{"compound": "orthorhombic LaTiO3", "space_group": "Pnma", "system": "Cd substituting for La, 25% Cd", "method": "AM05+U", "density of electronic states g(E) within roughly 0.4 eV on either side of the Fermi level [states/eV per atom]": 0.453}
{"compound": "Al4 As3 Ga4 N5", "space_group": "Cm", "method": "r²SCAN", "density of electronic states g(E) within roughly 0.4 eV on either side of the Fermi level [states/eV per atom]": 0.053}
{"compound": "Ga2 In1 Te4", "space_group": "I-4", "system": "neutral gallium on the indium site (GaIn), simulation box of 35 atoms", "method": "PBEsol", "density of electronic states g(E) within roughly 0.4 eV on either side of the Fermi level [states/eV per atom]": 0.487}
{"compound": "At1 Cs4 O5", "space_group": "I4", "system": "neutral vacancy on the cesium sublattice (VCs), simulation box of 30 atoms", "method": "HSEsol", "remark": "doubtful: the average over energy may be far from the value at the Fermi level itself, and can even change the other way", "density of electronic states g(E) within roughly 0.4 eV on either side of the Fermi level [states/eV per atom]": 0.263}
{"compound": "Zr6Al2P", "space_group": "P-62m", "method": "r²SCAN", "volume [Å3/atom]": 20.5}
{"compound": "Ga3 In3 S2 Te4", "space_group": "Cm", "system": "substitutional zinc impurity at the gallium site (ZnGa) (site 2 of 3), substitution level 1/9", "method": "r2SCAN+D3(BJ)", "substitution energy [eV]": 0.79}
{"compound": "indium monotelluride-I", "method": "r²SCAN", "theoretical largest E_g near the Fermi energy [eV]": 0.203, "theoretical energy separation between the highest filled and lowest empty states [eV]": 0.203, "lab value": "band gap = 0.22 eV (polycrystal, optical absorption)"}
{"compound": "Ru3PtNi3Ge4", "space_group": "P3m1", "system": "neutral Ru-on-Ge antisite (8-fold site), 33-atom cell, from the pure elements", "method": "BEEF-vdW", "remark": "doubtful: it includes the strain energy of another functional's geometry", "E_f [eV]": 1.74}
{"compound": "(11-20)-oriented Ta1 Ti1 W1 surface", "space_group": "P3m1", "system": "4.5 Å slab", "method": "PBEsol+DMFT", "largest screened d-shell local moment in the paramagnetic phase [μ_B]": 0.227, "largest unscreened (instantaneous) d-shell local moment [μ_B]": 1.624, "quasiparticle mass enhancement factor m*/m_b": 1.098}
{"compound": "C1 La1 O1", "space_group": "C2/m", "system": "substitutional phosphorus impurity at the carbon site (PC), substitution level 1/8", "method": "r²SCAN", "substitution energy [eV]": 1.32}
{"compound": "La2 Lu1 O6 Y1", "space_group": "R3", "method": "PBEsol", "modulus of rigidity (Hill average) [GPa]": 48.27, "modulus of elasticity (Hill average) [GPa]": 128.5, "highest phonon frequency at q = 0 for the cell used in the calculation [1/cm]": 555.4, "alloy formation enthalpy from the R-3 parent compounds LaLuO3 and LaYO3 [meV atom⁻¹]": 0.222, "Poisson's ratio from the Hill-averaged bulk and shear moduli": 0.332, "v_L (polycrystal) [km s⁻¹]": 5.282}
{"compound": "Al2 Mg2 Se3 Te2", "space_group": "P-3m1", "system": "neutral xenon in an interstitial position (Xe_i), 63-atom supercell, referenced to the pure elements", "method": "vdW-DF2", "remark": "doubtful: it includes the strain energy of another functional's geometry", "E_f [eV]": 5.09}
{"compound": "O1 Pb2 Ti3 V3", "space_group": "P1", "method": "r²SCAN", "density of electronic states g(E) within roughly 0.4 eV on either side of the Fermi level [states/eV per atom]": 0.699, "alloy formation enthalpy from the P-3m1 parent compounds Ti6Pb2O and V6Pb2O [meV atom⁻¹]": -20.99}
{"compound": "(11-20)-oriented C1 Ge2 Si7 surface", "space_group": "R3m", "system": "3.7 Å slab", "method": "PBEsol", "ionization energy [eV]": 4.74}
{"compound": "USn3", "space_group": "Pm-3m", "system": "(111) surface, 10.5 Å film", "method": "r²SCAN", "remark": "not the ground state; doubtful", "spin polarization around the Fermi energy [%]": -2.54, "maximum spin magnetic moment on a single atom [μ_B]": 2.468}
{"compound": "Co1 Cu5 Ni6 Pt2", "space_group": "Cm", "method": "PET-OMat-S (machine-learned potential)", "modulus of rigidity (Hill average) [GPa]": 61.18, "modulus of elasticity (Hill average) [GPa]": 164.7, "highest phonon frequency at q = 0 for the cell used in the calculation [1/cm]": 270.5, "Poisson's ratio from the Hill-averaged bulk and shear moduli": 0.346, "v_L (polycrystal) [km s⁻¹]": 4.843, "transverse wave speed c_T in a polycrystalline solid [km s⁻¹]": 2.349}